Calculated properties

With r²SCAN+rVV10, with faces that a learned potential relaxed and DFT didn't, we obtain for GaGe2As (space group I-42d) (face: (0 0 1)) a 5 nm particle formation energy from slabs optimized with a machine learning potential rather than DFT of 0.117 eV/atom.
Calculations on the (110) surface of Ti4NiCd4 (space group I4/mmm) with DFT (r2SCAN) yield an adsorption energy E_ads of O at the r2SCAN level of -2.44 eV.
With r²SCAN+rVV10, we obtain for MgIn4ON4 (space group Imm2) a shear modulus of 50 GPa and a Young's modulus E of 133 GPa.
With DFT (r2SCAN), we obtain for the (201) facet of magnesium cadmium arsenide (Mg2CdAs2) (space group Pmma) a specific surface energy of 0.45 J m-2.
Calculations on GeSeS (space group P-1) with r²SCAN+D4 yield a density of 3.85 g/cm³ and an E_hull (compound itself excluded from the hull) of 13 meV/atom. Experiment gives GeSeS (α) a density of 4 g/cm³.
Calculations on the SrNdAlGeO6(210) surface (space group P4/n) with DFT (r2SCAN) yield a specific surface energy of 1.48 J m-2.
With derived from HSE06, and from the study of a defect (r²SCAN+rVV10, against HSE06's band edges), we obtain for a Li-for-Be substitution in beryllium platinum bromide (BePtBr6) (space group P1) an impurity acceptor level depth, measured from the closest band edge of 0.94 eV.
Calculations on Mg13Cd4In2Te18 (space group Pmm2) with DFT (r2SCAN) yield a magnetization M of 0.00 Bohr magnetons per atom.
With r²SCAN+U+rVV10, we obtain for manganese vanadium oxide (Mn13V2O30) (space group R-3) a theoretical band-gap energy of 0.78 eV.
Calculations on LuAl(BO3)2 (space group R-3) with DFT (r2SCAN) yield a density of 5.58 g/cm³, an E_hull (compound itself excluded from the hull) of 8 meV/atom and a cohesive energy Ec of 6.85 eV/atom.
With DFT (r2SCAN), we obtain for Ba4La12Ni16Sn29Sb3 (space group Cmm2) a formation enthalpy of -0.67 eV/atom.
Calculations on the (010) facet of PdPtIn2 intermetallic (space group Cmcm) (slab: large) with RPBE yield a ΔE_H (RPBE) of 0.04 eV, a ΔE_S (RPBE) of -0.31 eV and a difference in energy of adsorption (H minus S) at the GGA-RPBE level of 0.35 eV.
Calculations on lanthanum titanium nitride (La2TiN3) (space group Immm) with DFT (r2SCAN) yield a K0 of 148 GPa.
With DFT (r2SCAN), we obtain for Al3GeSe2 (space group P3m1) a formation enthalpy of -0.47 eV/atom.
With hybrid DFT (HSE06), we obtain for lithium zinc sulfide (Li4Zn3S5) (space group R3m) a theoretical band-gap energy of 3.44 eV.
Calculations on yttrium copper sulfide (YCu3S3) (space group R-3) (element: Cu, temperature: 600, vacancies: 4) with PET-MAD corrected by r²SCAN, by classical dynamics yield a base-10 logarithm of the copper tracer diffusivity D* (or its upper bound) at 600 K and 4% vacancies on the Cu sublattice, by MD using a DFT-corrected machine-learning potential of -6.72 cm²/s and a log₁₀ Cu-ion conductivity (or upper bound) at 600 K with 4% Cu vacancies from MD with a DFT-corrected potential of -1.68 S/cm.
With r²SCAN+rVV10, we obtain for Nb3Sb2Te5 (space group I-43m) a V/N of 24.0 Å³/atom.
With DFT (r2SCAN), we obtain for copper molybdenum nitride (CuMoN2) (space group P-6m2) a maximum atomic magnetic moment μ_max of 0.20 Bohr magnetons, a magnetic polarization J of 0.17 T, an absolute DOS spin polarization at EF of 64 % and an energy of the lowest non-ferromagnetic order relative to the ferromagnetic state of 5 meV per magnetic atom.
With an estimate of Ce³⁺'s light (r²SCAN+U ΔSCF and a learned potential's force constants, scaled to measurement), we obtain for K3Gd(BO3)2 (space group Pnma) an estimated Eem (Ce³⁺, 5d→4f) of 3.49 eV.
Calculations on a F interstitial defect in chalcopyrite beryllium silicon nitride with r²SCAN, against HSE06's band edges yield a donor ionization energy of 2.78 eV, an acceptor ionization energy of 2.09 eV and an energy separation between the deepest defect level and the nearest band edge of 2.09 eV.
Calculations on Rb2SrB3CN2 (space group C2) with r²SCAN+rVV10 yield a shear modulus of 22 GPa and a Young's modulus E of 55 GPa.
Calculations on praseodymium rhodium telluride (Pr3RhTe4) (space group R3m) with r²SCAN+rVV10 yield a density of 6.39 g/cm³ and an E_hull (compound itself excluded from the hull) of 211 meV/atom.
Calculations on the PtSbI(10-1) surface (space group P2_1/m) with r²SCAN+rVV10 yield a WF of 5.03 eV.
Calculations on the (10-11) facet of thulium hafnium nitride (TmHfN2) (space group P6_3/mmc) with DFT (r2SCAN) yield a specific surface energy of 1.97 J m-2.
With DFT (r2SCAN), we obtain for Ti3Cr2Si3 (space group C2/m) a density of 4.91 g/cm³, an E_hull (compound itself excluded from the hull) of 47 meV/atom, a cohesive energy Ec of 4.95 eV/atom and an electronic DOS g(EF) of 0.63 per eV per atom.
Calculations on TmRu intermetallic (space group Pm-3m) with DFT (r2SCAN) yield a V/N of 18.4 Å³/atom.
With DFT (r2SCAN), we obtain for Y3Mg2AlSi2O12 (space group I41/acd) a density of 4.43 g/cm³, an E_hull (compound itself excluded from the hull) of -13 meV/atom and a cohesive energy Ec of 6.59 eV/atom.
With r²SCAN+rVV10, we obtain for rock-salt magnesium selenide a V/N of 20.2 Å³/atom.
Calculations on CsTi6Ru8Os8Al8As2 (space group P4/mmm) with DFT (r2SCAN) yield a formation enthalpy of -0.65 eV/atom.
Calculations on the Ga6Ge2BiAs3(010) surface (space group Cm) with DFT (r2SCAN) yield a specific surface energy of 0.53 J m-2.
Calculations on calcium magnesium iridium germanide (Ca3MgIr4Ge12) (space group Pm-3n) with DFT (r2SCAN) yield a formation enthalpy of -0.44 eV/atom.
With r²SCAN+rVV10, we obtain for a neutral Cd-site vacancy in ordered Hg0.5Cd0.5Te0.2S0.8 (space group C2) a change in net spin moment caused by a single vacancy of 0.00 Bohr magnetons.